Formula  Space group  experiment  Functional  r²SCAN energy gap without spin-orbit interaction [eV]
NaAcI4  C2/m  -  r2SCAN meta-GGA  2.96
RbLaIn2Cl6  R3  -  r2SCAN meta-GGA  3.53
FrAlS2  C2/c, monoclinic  -  r2SCAN meta-GGA  3.90
TiNb(PO4)3  R3c  -  r2SCAN meta-GGA  3.35
C12H24HgI2O6  C2/m, monoclinic  -  r2SCAN meta-GGA  3.41
C6H7IN2S  P-1, triclinic  -  r2SCAN meta-GGA  1.56
K2NaInCl6  P21/c, monoclinic  -  r2SCAN meta-GGA  4.32
Al10Ge2O19  Cmc21, orthorhombic  -  r2SCAN meta-GGA  3.02
Na4YSc3Se8  R-3m, rhombohedral  -  r2SCAN meta-GGA  1.75
CaGeF  R-3m, rhombohedral  -  r2SCAN meta-GGA  1.53
C3H14N2O11S2U  P-1, triclinic  -  r2SCAN meta-GGA  2.66
AgMo2SbO8  I-4, tetragonal  -  r2SCAN meta-GGA  2.08
Rb2PbGeI6  Fm-3m, cubic  -  r2SCAN meta-GGA  0.99
In5GaCl8  F-43m, cubic  -  r2SCAN meta-GGA  3.13
SnICl  Pnma, orthorhombic  -  r2SCAN meta-GGA  2.76
Cs2LiScSb2  Ibam, orthorhombic  -  r2SCAN meta-GGA  1.23
BaAl2Si3O4N4  Cmc21, orthorhombic  -  r2SCAN meta-GGA  4.03
Cs3KHg2H8  P-3m1  -  r2SCAN meta-GGA  3.69
KGaO2  Pbca, orthorhombic  -  r2SCAN meta-GGA  3.91
LiSr2BiS4  Imma  -  r2SCAN meta-GGA  2.27
CaZn2Br6·6H2O  C2/m, monoclinic  -  r2SCAN meta-GGA  4.31
Na2Ra2UO2S4  P-1, triclinic  -  r2SCAN meta-GGA  1.44
Ga7BN8  Cm, monoclinic  -  r2SCAN meta-GGA  2.54
C13H10FNO  P21, monoclinic  -  r2SCAN meta-GGA  2.89
Tl2Hg3S4  C2/c, monoclinic  optical gap 2.05 eV (at an unstated temperature)  r2SCAN meta-GGA  1.80
La2O2Se  I4/mmm  -  r2SCAN meta-GGA  2.95
GeAsS  Pnna  -  r2SCAN meta-GGA  2.12
La2YScO6  P21/c, monoclinic  -  r2SCAN meta-GGA  4.71
cubic Ca3AsN  -  -  r2SCAN meta-GGA  1.08
Li2CeS3  C2/c, monoclinic  -  r2SCAN meta-GGA  1.24
MgAlH5  C2221  -  r2SCAN meta-GGA  3.92
MoSeI  F-43m, cubic  -  r2SCAN meta-GGA  1.11